Calculated properties

Formula & Space group & System & experiment & Functional & Remark & Result \\
\hline
CrAu4 & I4/m & +1% uniaxial strain along [100] & unstrained CrAu4 (Au4X structure, I4/m): ordered moment 3.2 μB (for Cr, literature magnetic measurement) & PBEsol & - & density of states within about 0.2 eV of the Fermi level 0.518 states/eV per atom; spin polarisation near the Fermi level 30.99 %; largest spin moment on one atom 3.575 μB \\
A15 Mo3Os & Pm-3n & - & - & PBE & - & density of states within about 0.2 eV of the Fermi level 1.012 states/eV per atom \\
Mo3CrN4 & P-6m2 & - & - & r2SCAN+SOC & - & density of states within about 0.2 eV of the Fermi level 0.502 states/eV per atom \\
Cu$_{2}$AsCl & P3m1, trigonal & under biaxial strain of +2% in the (0001) plane, other dimensions fixed & - & PBE & - & density of states within about 0.2 eV of the Fermi level 0.417 states/eV per atom; mean Fermi velocity 4.461 10⁵ m/s \\
PdIr$_{2}$ & I4/mmm, tetragonal & - & - & LDA & - & density of states within about 0.2 eV of the Fermi level 1.215 states/eV per atom \\
NiZrSi$_{2}$ & Pmn2$_{1}$, orthorhombic & under biaxial strain of +1.5% in the (100) plane, other dimensions fixed & - & PBEsol & - & density of states within about 0.2 eV of the Fermi level 0.295 states/eV per atom; energy relative to the unstrained cell 6.496 meV/atom; mean in-plane stress, positive in tension 4.823 GPa \\
AgIn$_{2}$Sr & P4/mmm, tetragonal & uniaxial [100] strain of +3% & - & PBE & - & density of states within about 0.2 eV of the Fermi level 0.385 states/eV per atom; mean Fermi velocity 6.440 10⁵ m/s; uniaxial stress, positive in tension 0.953 GPa \\
PbK$_{2}$ClF$_{6}$ & Fm-3m, cubic & P = 2 GPa & - & PBEsol & - & density of states within about 0.2 eV of the Fermi level 0.716 states/eV per atom \\
NbPCl & P3m1 & - & - & optB88-vdW & - & density of states within about 0.2 eV of the Fermi level 0.942 states/eV per atom; mean Fermi velocity 2.497 10⁵ m/s \\
B2 HfRu & Pm-3m & - & - & revPBE & - & density of states within about 0.2 eV of the Fermi level 0.224 states/eV per atom; mean Fermi velocity 5.991 10⁵ m/s \\
hcp copper & - & - & - & PW91 & - & density of states within about 0.2 eV of the Fermi level 0.334 states/eV per atom; mean Fermi velocity 9.565 10⁵ m/s \\
ordered Pb$_{2}$Si$_{0.5}$Ge$_{2.5}$ & Imm2, orthorhombic & - & - & r2SCAN & - & density of states within about 0.2 eV of the Fermi level 0.137 states/eV per atom \\
AuSrSi$_{3}$ & I4mm, tetragonal & under biaxial strain of +1.5% in the (001) plane & - & revPBE+D3(BJ) & - & density of states within about 0.2 eV of the Fermi level 0.273 states/eV per atom; mean in-plane stress, positive in tension 1.960 GPa \\
SnGe$_{2}$ & P-3m1, trigonal & - & - & LAK & doubtful & density of states within about 0.2 eV of the Fermi level 0.031 states/eV per atom \\
Mo$_{3}$NbC$_{2}$N$_{2}$ & Pmm2, orthorhombic & - & - & PW91 & - & density of states within about 0.2 eV of the Fermi level 0.218 states/eV per atom \\
Sn$_{2}$CuAgNi$_{4}$ & P4/mmm, tetragonal & shear strain of +2.25% between the [100] and [001] directions & - & LDA & - & density of states within about 0.2 eV of the Fermi level 0.611 states/eV per atom \\